crystal & symmetry & system & theory & remark & result & experiment \\
\hline
rocksalt NbC (001) surface & Fm-3m & 4.4 Å film & PBEsol & - & surface energy per unit area 1.81 J/m² & NbC (Fm-3m): mean surface energy 2.35 J/m² \\
GaInS$_2$ & P6$_3$mc & ultrathin sheet, 2 layers & HSE06@PBE & - & calculated band-gap energy 2.25 eV & - \\
Pt$_3$TeSe$_5$ & P3m1 & Ga-for-Pt substitution (site 2 of 3), 1 in 12 & PET-MAD-S 1.6 (machine-learned potential) & doubtful: it includes the strain energy of another functional's geometry & energy of substitution -0.09 eV & - \\
ZnCdS$_2$ & R3m & - & PBE & - & length of lattice vector a 4.013 angstrom; lattice constant c 19.87 angstrom & - \\
fluorite CdF$_2$ (110) surface & - & 11.2 Å film & optB86b-vdW & - & calculated smallest valence-to-conduction band gap at the same k-point 3.268 eV & bulk CdF2 (Fm-3m): smallest direct gap 8.7 eV \\
ZrHfS$_2$Te$_2$ & Pm & - & PBE+D3(BJ) & - & length of lattice vector a 6.227 angstrom; b lattice parameter 3.743 angstrom; lattice constant c 6.492 angstrom; mass per unit volume 6.465 g/cm3; mean nearest-neighbour (NN) spacing 2.647 angstrom; conventional unit-cell parameter β 90.05 ° & - \\
Ga$_2$InP$_3$ (11-20) surface & P3m1 & 7.9 Å film & PBE+D3(BJ) & - & CBM depth below vacuum 3.87 eV & - \\
SnGe$_2$ & C2/m & - & LDA & - & average DOS within approximately ±0.2 eV of the Fermi level 0.025 states/eV per atom & - \\
RuNiAl4 & R-3m & - & PBE & - & average DOS within approximately ±0.4 eV of the Fermi level 0.493 states/eV per atom & - \\
V$_2$NbTaO$_{10}$ & Pm & neutral vacancy on the vanadium sublattice (8-fold site), 28-atom cell, from the pure elements & PBE & doubtful & ΔE$_f$ 9.53 eV & - \\
Mo$_2$W$_2$Ta (100) surface & C2/m & 19.4 Å film & LDA & doubtful: it includes the strain energy of another functional's geometry & surface energy per unit area 4.03 J/m² & - \\
Mo$_2$SSe$_3$ & P3m1 & neutral vacancy on the S sublattice, 24-atom cell, from the pure elements & PET-OMat-S+D3(BJ) (machine-learned potential) & - & ΔE$_f$ 3.68 eV & - \\
GaIn$_2$P$_3$ (100) surface & I-4m2 & 4.0 Å film & r²SCAN & - & CBM depth below vacuum 3.73 eV & - \\
Ti2Ta2NbVC6 & Amm2 & - & r2SCAN+rVV10 & - & average DOS within approximately ±0.4 eV of the Fermi level 0.374 states/eV per atom & - \\
Al$_4$Se$_3$S & P3m1 & As-for-S substitution, 25% As & PBE+D3 & doubtful & total spin magnetic moment of the cell 0.997 μ_B & - \\
Ti$_3$N$_2$ (0001) surface & R-3c & 9.5 Å film & r²SCAN & - & average DOS within approximately ±0.2 eV of the Fermi level 0.728 states/eV per atom & - \\